DFT results

Calculations on CuGaSSe [I212121] with r²SCAN yield a volume of 20.1 Å³/atom. With HSE, we obtain for ZrWSn2Se3S5 [P1] a volume of 24.9 Å³/atom. With GGA-PBEsol, we obtain for tetragonal Li6S2Se [#139] a volume of 15.9 Å³/atom. With HSE, we obtain for monoclinic AlO4W [#12] (+2% (001) biaxial strain) a volume of 10.0 Å³/atom. Experiment gives unstrained AlO4W (C2/m) a volume of 9.78 Å³/atom (diffraction).